- alpha-V2O5 in Pmmn, +3% biaxial strain in the (100) plane: MS1 computed band-gap energy 2.27 eV; vs lab value: unstrained V2O5 (Pmmn): optical gap = 2.31 eV (powder, diffuse reflectance)
- Cu2 S2 Sr1 in #164: DD-RSH-CAM computed band-gap energy 2.77 eV
- chalcopyrite CdSiSb$_{2}$: LC-ωPBE computed band-gap energy 5.08 eV
- Mo1 Ru2 Ti1 in #63, cell parameters taken from TiTaRu$_{2}$: HISS computed band-gap energy 0.00 eV